- SnS, two-dimensional crystal: MS2 (remark: doubtful) hole mass (harmonic mean over directions) 0.266 m_e
- YTaO4 (P-4m2): PBEsol hole mass (harmonic mean over directions) 1.363 m_e
- Al3PAs2 (P3m1): GW (G0W0 from PBE) theoretical smallest direct gap 2.660 eV
- ordered Si0.5Ge0.5 (P-3m1), -4.5% strain applied along the [0001] axis: PET-OMat-S (machine-learned potential) (remark: without LO-TO splitting) top optical phonon 496 cm-1; vs measured: Si0.5Ge0.5 (diamond-type random alloy, Fd-3m): highest zone-centre phonon 490 cm⁻¹ (film, 300 K, Raman scattering)
- TiGe2 (I4/mmm): SCAN theoretical band gap 0.0 eV; vs measured: TiGe2 (Fddd): band gap 0 eV (metallic, no gap)
- SnO (Pmn2_1), -0.5% strain applied along the [001] axis: PBE+D3(BJ) lowest optical phonon at the zone centre (negative if imaginary) 95.68 cm⁻¹
- InS (Pnnm), biaxially strained by +2.4% in the (100) plane: PBE longest distance from S to its first shell of neighbours 2.599 Å, strain normal to the (100) plane -4.951 %
- ThAu (Cmcm), biaxially strained by -3% in the (001) plane: SevenNet-l3i5 (machine-learned potential) energy relative to the unstrained cell 9.897 meV/atom, mean in-plane stress, positive in tension -1.942 GPa
- Hf4Ti3N7 (C2/m): r2SCAN shortest distance from Ti to its first shell of neighbours 2.160 Å, longest distance from Ti to its first shell of neighbours 2.285 Å
- ordered Sn0.5Ge0.25Si0.25 (R3m): GFN1-xTB (tight binding) volume 28 Å³/atom
- ordered Sr0.5Ca0.5Hf0.5Ti0.5O3 (F-43m): r2SCAN energy of formation -3.6 eV/atom
- ordered Ru2Al0.5Ga0.5O4 (F-43m): PET-OMat-S (machine-learned potential) shear modulus (Hill average) 32.45 GPa, Young's modulus (Hill average) 92.15 GPa, elastic constant C11 300.2 GPa, elastic constant C12 137.0 GPa, elastic constant C44 15.52 GPa, Poisson's ratio (Hill average) 0.420
- In2AlN2Sb (P3m1): PET-OMAD-S (machine-learned potential) lowest optical phonon at the zone centre (negative if imaginary) 25.83 cm⁻¹
- Sn2GePb2 (Imm2): PET-OMAD-S (machine-learned potential) volume 35 Å³/atom
- ordered W0.75Mo0.25SeTe (Pmm2): r2SCAN (remark: doubtful: it includes the strain energy of another functional's geometry) energy of formation -0.4 eV/atom
- ordered Na0.5Li0.5NbO3 (R3), at p = 2 GPa: PBEsol hole mass (harmonic mean over directions) 2.379 m_e
- NbWS2Se2, two-dimensional crystal, biaxially strained in plane by -0.75%: RPBE (remark: doubtful) work function 5.6 eV
- VMoCl6 (P-31m): rVV10 density of states within about 0.2 eV of the Fermi level 0.585 states/eV per atom, spin polarisation near the Fermi level 78.67 %, largest spin moment on one atom 1.437 μB
- ZrTi2N3 (C2/m), biaxially strained by -1.2% in the (010) plane: r2SCAN density of states within about 0.4 eV of the Fermi level 0.377 states/eV per atom, energy relative to the unstrained cell 5.466 meV/atom, mean in-plane stress, positive in tension -6.869 GPa
- ScGaAlInO6 (R3), +0.75% strain applied along the [0001] axis: HSE06 theoretical smallest direct gap 5.057 eV
- AuOH (Fddd): MACE-MPA-0 (machine-learned potential) volume 12 Å³/atom
- TiMn2 (P6_3/mmc), biaxially strained by -2.4% in the (0001) plane: PBE density of states within about 0.4 eV of the Fermi level 1.225 states/eV per atom, spin polarisation near the Fermi level 4.01 %, largest spin moment on one atom 0.693 μB, energy relative to the unstrained cell 16.20 meV/atom, mean in-plane stress, positive in tension -8.811 GPa
- YGa2N3 (P-3m1): PBE hole mass (harmonic mean over directions) 0.695 m_e, shear modulus (Hill average) 73.26 GPa, Young's modulus (Hill average) 192.9 GPa, elastic constant C11 321.3 GPa, elastic constant C12 122.7 GPa
- ordered HgS0.5Se0.5 (P3m1), biaxially strained by +2.4% in the (0001) plane: Stillinger-Weber (force field) volume 27 Å³/atom